* FO5SSb (space group P2_1/c, No. 14): r2SCAN+rVV10 mass per unit volume 4.54 g/cm³, energy relative to competing phases -42 meV/atom, cohesive energy 4.16 eV per atom
* KNaPbPt2Ir4B7N7Te12 (space group P1): r2SCAN+rVV10 volume 21.5 A^3/atom
* MoB6O12 (space group R-3): r²SCAN volume 10.6 A^3/atom
* rock-salt SrSe (space group Fm-3m): r2SCAN+rVV10 formation energy from the elements -2.38 eV per atom [experiment: formation enthalpy -385.8 kJ/mol (298 K)]
* Cr3Si-type Nb3Sb, O_i: MS2 (remark: in a cell of 16 atoms) binding energy (BE) of one additional O atom 2.04 eV, lattice volume expansion due to a single oxygen interstitial 10.6 Å^3
* FO26Ta9Y3 (space group P2_1/m, No. 11): r2SCANh formation energy from the elements -3.32 eV per atom
* GeSi17C18 (space group Pm), (010) surface: r2SCAN+rVV10 semi-local DFT electron affinity (EA) 3.40 eV, semilocal ionisation potential IP = E_vac − E_V 5.93 eV
* HgGaO2 (space group C2/m): r2SCANh formation energy from the elements -1.26 eV per atom
* scandium sesquitelluride (Sc2Te3) (space group P6_3/mcm, No. 193): r2SCAN+rVV10 volume 29.8 A^3/atom [experiment: Sc2Te3 (Fddd): volume 29.41 Å³/atom (298 K, diffraction)]
* Ca2CrO12Tc2 (space group C2/c, No. 15): r²SCAN mass per unit volume 3.66 g/cm³, energy relative to competing phases 34 meV/atom, cohesive energy 5.30 eV per atom
* Ba7HgO28Sr6 (space group P-1, No. 2): r²SCAN formation energy from the elements -1.92 eV per atom
* NSTa (space group P2_13, No. 198): r2SCAN+rVV10 weighted surface energy of the Wulff shape 1.34 J/m2, equilibrium crystal shape (ECS) flatness 1, elongation of the equilibrium morphology 1, sphericity of the Wulff shape 0.94, 5 nm particle formation energy -1.046 eV per atom
* CsC6O3NH4 (space group P2_1/c, No. 14): r²SCAN self-trapped hole level depth 1.72 eV, self-trapped hole (STH) binding energy 0.57 eV
* B8Hf5PbSn (space group P-6m2, No. 187): r²SCAN calculated band-gap energy 0.00 eV
* ordered In0.5Ga0.5As (space group I-42d, No. 122): r²SCAN net spin moment 0.00 Bohr magnetons per atom
* Ge2Si13Ti33 (space group F222, No. 22): r²SCAN G 90 GPa, tensile modulus 219 GPa
* CuP (space group Pbca), (502) surface: r²SCAN surface energy σ 0.84 J/m2
* Ni7Pd5 (space group C2/m, No. 12), (001) face: the study of adsorption in BEEF-vdW (on RPBE's structures) σ_BEEF-vdW(ΔE_ads(O)) 0.23 eV, σ_BEEF-vdW(ΔE_ads(C)) 0.35 eV, BEEF-vdW ensemble uncertainty in the adsorption energy difference between C and O 0.28 eV
* B2Ga2Na2O7 (space group P-31c, No. 163): r²SCAN net spin moment 0.00 Bohr magnetons per atom
* AlN2Ta (space group P6_3mc, No. 186): r²SCAN net spin moment 0.00 Bohr magnetons per atom
* NaLa5S8 (space group I-4): r2SCAN+rVV10 G 37 GPa, tensile modulus 95 GPa
* N6Re3Zr (space group P6_3/mcm, No. 193), v_N (q = 0): r2SCAN with the RPA's correction RPA-corrected nitrogen vacancy formation energy -0.15 eV
* HgPt8 (space group P-3m1, No. 164): r²SCAN net spin moment 0.00 Bohr magnetons per atom
* Ga7K2Sn (space group P-4m2, No. 115): r2SCAN+rVV10 volume 22.2 A^3/atom